Calculated properties

| crystal | space group | system | method | remark | calculated minimum direct energy gap [eV] | experiment |
|---|---|---|---|---|---|---|
| alpha-PbO2-type GeO₂ | - | - | HSE06@PBE | - | 3.638 | GeO2 (rutile, P42/mnm): band gap 4.68 eV |
| rhombohedral BiBr₆Sb | R3 | - | r2SCAN+rVV10 | - | 2.635 | - |
| 3R-Cl₂Zr | - | two-dimensional crystal, N = 5 layers | HSE06@PBE | - | 2.028 | - |
| orthorhombic Hf₂KLaO₆(100) slab | Imm2 | 8.8 Å thick film | GGA-PBE | doubtful: the cells may differ in a second way, such as a distortion that only some of them made, so their differences needn't come from the stated change | 3.648 | - |
| monoclinic ordered PbS₀.₈Se₀.₂ | C2/m | - | LDA | - | 0.276 | - |
| rhombohedral BiSbSeTe₂ | R3m | two-dimensional crystal, N = 2 layers | PBE+D3(BJ) | - | 0.488 | - |
| PbO | P4/nmm | sheet, 4 layers | r2SCAN+rVV10 | - | 2.439 | bulk PbO (P4/nmm): smallest direct gap 2.84 eV (300 K, optical absorption) |
| wurtzite ZnO | P63mc | (10-10) surface, 5.7 Å film | HSE06@PBE | - | 2.959 | bulk ZnO (wurtzite, P63mc): band gap 3.2 eV |
| orthorhombic AuRbS(100) slab | Cmcm | 16.5 Å thick film | HSE | - | 2.860 | - |
| trigonal AlGa₅N₆(10-10) slab | P31m | 14.3 Å thick film | GGA-PBEsol | - | 2.084 | - |
| wurtzite AlN(10-10) slab | P6₃mc | 16.2 Å thick film | HSE06@PBE | - | 4.160 | bulk AlN (wurtzite, P63mc): band gap 6.02 eV (298 K) |
| monoclinic Si₂Sn | C2/m | - | GGA-PBE | - | 0.584 | - |
| zinc-blende CdS(110) slab | F-43m | 10.3 Å thick film | GGA-PBE | - | 1.603 | bulk CdS (sphalerite, F-43m): band gap 2.4 eV |
| MgO | Fm-3m | (001) surface, 6.3 Å film | HSE03 | - | 4.598 | bulk MgO (Fm-3m): band gap 7.8 eV |
| 3R-WS2 | R3m | sheet, 4 layers | PBE+D3(BJ) | - | 1.694 | bulk WS2 (3R, R3m): smallest direct gap 2.06 eV (77 K, A exciton transition energy, exciton binding not added) |
| rhombohedral GeO₃Ti | R-3 | two-dimensional crystal, 1L nanosheet | HSE | - | 3.207 | - |